Simulation summary

formula, symmetry, system, experiment, method, remark, result
SiSn, No. 156, -, -, GW (G0W0 from PBE), "doubtful: the step to a band edge, which was taken from another method's bands, may not hold here", calculated minimum direct energy gap 0.803 eV
Mo3Si3C5, Cm, -, -, r²SCAN+rVV10, -, calculated E_gap 0.00 eV
HfWMo2N4, C2/m, -, -, PBE, -, volume 10.6 Å³ per atom
B27 SiTi, -, under biaxial strain of +2.4% in the (001) plane, -, PBEsol, -, volume 15.0 Å³ per atom
Br3OPa, No. 12, -, volume 27.98 Å³/atom (diffraction), r²SCAN+D3(BJ), -, volume 29.1 Å³ per atom
CoFeO4, -, "two-dimensional structure, both in-plane lattice constants changed by +4%", -, LDA, -, average distance from each atom to its closest neighbor 1.857 angstrom; separation of the outermost nuclei along the surface normal 1.744 angstrom; distance from oxygen to the closest atom in its first coordination shell 1.848 angstrom; largest O–ligand distance in the first coordination shell 1.872 angstrom
WZ AlAs, -, -, AlAs (F-43m): band gap 2.2 eV (0 K), GW (G0W0 from LDA), -, calculated E_gap 2.12 eV
rock-salt NZr, -, -, "Debye temperature 515 K (B1, calorimetric, computed per mole of metal atoms, not per mole of all atoms, low-temperature specific heat)", MACE-MPA-0 (machine-learned potential), -, isotropic aggregate V_P 7.666 km s⁻¹; polycrystalline shear wave velocity 4.220 km s⁻¹; Θ_D (elastic) 607.5 K
AlAsGa2P2, No. 44, -, -, PET-OMAD-S (machine-learned potential), -, compression modulus 74 GPa
O4PTa, No. 65, -, -, PBEsol, -, lowest zone-centre optic mode frequency (negative when imaginary) 120.9 cm^-1
AlInO3, No. 194, "under biaxial strain of +1.5% in the (0001) plane, other dimensions fixed", -, LAK, -, m_h* (harmonic average over directions) 1.493 m₀; total energy per atom referenced to zero strain 5.804 meV per atom; avg. in-plane stress (+ = tension) 6.333 GPa
InS3Sb, -, "two-dimensional structure, in the InSbSe3 lattice", -, PBE, doubtful, ionization potential (IP) 5.97 eV
CoCuIn2Li4, No. 160, under biaxial strain of +1.5% in the (11-20) plane, -, MACE-MPA-0 (machine-learned potential), -, total energy per atom referenced to zero strain 2.214 meV per atom; avg. in-plane stress (+ = tension) 1.463 GPa
Li2Se2V, No. 42, -, -, PW91, -, net magnetization 0.60 μB per atom
Cd2SeTe, P3m1, -, -, PBEsol, -, volume 31.1 Å³ per atom
H4K4NiPt, No. 123, -, -, PBE, -, calculated minimum direct energy gap 0.202 eV